Computed values

| formula | space group | system | theory | calculated minimum vertical band gap [eV] | experiment |
|---|---|---|---|---|---|
| MgZnO2 | P3m1 | - | DFT (LDA) | 1.748 | MgZnO2 (alloy, P63mc): band gap = 4.5 eV (film) |
| PbFCl-type SrFCl | - | - | HSE06@PBE | 7.386 | - |
| Rb2K3Cl5 | C2/m | -1.2% biaxial strain in the (010) plane | DFT-PBEsol | 5.159 | - |
| InGaAl2S5O | #1 | +3% biaxial strain in the (001) plane, other dimensions held | DFT (r2SCAN) | 1.633 | - |